First-principles data

O3Ti [Cmcm, #63] | r²SCAN+D3(BJ) | volume 10 Å³ per atom
ordered YAs0.25P0.5Sb0.25 [Imma, #74], Imma configuration, 62% heteroatomic pairs | r2SCAN meta-GGA | formation energy -1.7 eV per atom
Cu2CdGeSe2Te2 [P1], P1 order with 67% unlike pairs | AM05 (remark: doubtful: it includes the strain energy of another functional's geometry) | energy relative to the C2 order 11.34 meV/atom
ClHOSr [P6_3mc, #186], +2.25% equibiaxial strain in (11-20), other strain components zero | MS-PBEl (remark: doubtful) | hole mass (harmonic mean over directions) 2.455 m_e
GeSi13 [Cm], +1.6% uniaxial strain along [010], other dimensions held | r2SCAN meta-GGA | mean electron effective mass 0.27 electron masses
CdO4Sn3 [I4mm, #107] | MACE-MPA-0+D3(BJ) (machine-learned potential) | volume 18 Å³ per atom
AlCa2Cu3Ge4 [P-4m2, #115] | DFT (PBEsol) | formation energy -0.4 eV per atom
AgAuNa2Te2 [P-6m2, #187] | HSE06 hybrid DFT (remark: without LO-TO splitting) | highest zone-center phonon frequency 165 cm⁻¹
Al2Co4CrRu [R-3m, #166] | PBEsol+SOC | density of states within about 0.2 eV of the Fermi level 0.693 states/eV per atom | largest spin moment on one atom 1.800 μB | largest orbital moment on one atom, in size 0.055 μB
SrMnO3 [R-3c] | MS-B86bl (remark: not the ground state) | theoretical band gap 0.1 eV [lab value: SrMnO3 (4H hexagonal perovskite, P63/mmc): band gap = 2.5 eV (film, UV-Vis transmission)]
TaPt2SSe5 [P3m1] | MACE-MPA-0 (machine-learned potential) (remark: doubtful: it includes the strain energy of another functional's geometry) | formation energy -0.5 eV per atom
Mg3Rh4V [R-3m, #166] | r2SCAN meta-GGA | lattice constant a 4.336 Å | lattice constant c 21.08 Å | density 7.773 g/cm³ | mean distance to the nearest neighbour 2.580 Å
Co2Ga2Ge [P-3m1, #164], under biaxial strain of -1% in the (0001) plane | BLYP | density of states within about 0.2 eV of the Fermi level 0.617 states/eV per atom
Au2SbSn [P-6m2, #187] | AM05 | volume 23 Å³ per atom
Cs3H6Re [Fm-3m, #225] | PBEsol+SOC | theoretical band gap 0.0 eV
Hf3Se8Ta [R-3m, #166] | rev-vdW-DF2 | reflectance at 589 nm 40.99 % | refractive index at 589 nm 2.498 | extinction coefficient at 589 nm 2.167 | refractive index at 193 nm 2.076 | extinction coefficient at 193 nm 2.162
Cd6STe5 [P3m1, #156] | r2SCAN meta-GGA | onset of strong absorption (10 per μm) 2.644 eV | reflectance at 589 nm 24.55 % | refractive index at 589 nm 2.942 | extinction coefficient at 589 nm 0.238 | refractive index at 193 nm 1.489 | extinction coefficient at 193 nm 2.062
Co4Ni4Pt [I4/mmm, #139] | GAM | density of states within about 0.2 eV of the Fermi level 1.002 states/eV per atom | spin polarisation near the Fermi level -71.54 % | largest spin moment on one atom 1.867 μB
Hf2Zr2S7Se [P3m1], +2% uniaxial strain along [0001] | mTASK | mean electron effective mass 0.71 electron masses
ordered HgSe0.8Te0.2 [R3m, #160] | SevenNet-0 (machine-learned potential) | shear modulus (Hill average) 8.41 GPa | Young's modulus (Hill average) 23.58 GPa | elastic constant C11 52.73 GPa | elastic constant C12 33.73 GPa | elastic constant C13 31.77 GPa | elastic constant C33 57.63 GPa
C8H4Cl2N2 [C2/c], at 2 GPa | DFT-LDA | theoretical band gap 2.2 eV
IrRe3 [Pm-3m, #221] | DFT (PBEsol) (remark: doubtful) | density of states within about 0.2 eV of the Fermi level 0.681 states/eV per atom | mean Fermi velocity 5.567 10⁵ m/s
BF2 [P4_2/mnm, #136] | rev-vdW-DF2 | energy relative to the P21/c structure 1193 meV/atom
CaHf2KO6 [Cmmm, #65] | SevenNet-0 (machine-learned potential) | shear modulus (Hill average) 70.10 GPa | Young's modulus (Hill average) 178.2 GPa | Poisson's ratio (Hill average) 0.271 | longitudinal speed of sound in a polycrystal 5.921 km/s | transverse speed of sound in a polycrystal 3.319 km/s | elastic Debye temperature 457.6 K